Compound  Symmetry  Case  Method  Result  experimental value
YCu  Pm-3m  -  DFT (PBEsol)  lattice constant a 3.424 Å; density 6.309 g/cm³; mean distance to the nearest neighbour 2.965 Å  a = 3.476 Å
Cu3PSb  P3m1  P = 2 GPa  DFT (PBEsol)  lattice constant a 3.681 Å; lattice constant c 6.631 Å; density 7.327 g/cm³; mean distance to the nearest neighbour 2.367 Å  -
GeSi5N8  Pm  -  DFT (PBE)  lattice constant a 7.721 Å; lattice constant b 2.956 Å; lattice constant c 7.745 Å; density 3.518 g/cm³; mean distance to the nearest neighbour 1.750 Å; β of the conventional cell 119.8 °  -
TaNbN2  P3m1  -  DFT (PBEsol)  lattice constant a 3.139 Å; lattice constant c 6.017 Å; density 9.765 g/cm³; mean distance to the nearest neighbour 1.971 Å  -
Mn7Zn6Ge2  Fd-3m  -  DFT (PBE)  lattice constant a 11.96 Å  -
ZnSe  -  -  DFT (PBE)  lattice constant a 5.731 Å; density 5.093 g/cm³; mean distance to the nearest neighbour 2.482 Å; shortest distance from Se to its first shell of neighbours 2.482 Å; longest distance from Se to its first shell of neighbours 2.482 Å  a = 5.668 Å (cubic, 300 K), density = 5.266 g/cm³
TiTaNbN3  Imm2  -  DFT (PBEsol)  lattice constant a 3.046 Å; lattice constant b 4.321 Å; lattice constant c 9.229 Å; density 9.943 g/cm³; mean distance to the nearest neighbour 2.133 Å; shortest distance from Ti to its first shell of neighbours 2.084 Å  -
RbK3Cr2F12  P-4m2  -  PBE+U  lattice constant a 6.069 Å; lattice constant c 8.315 Å  -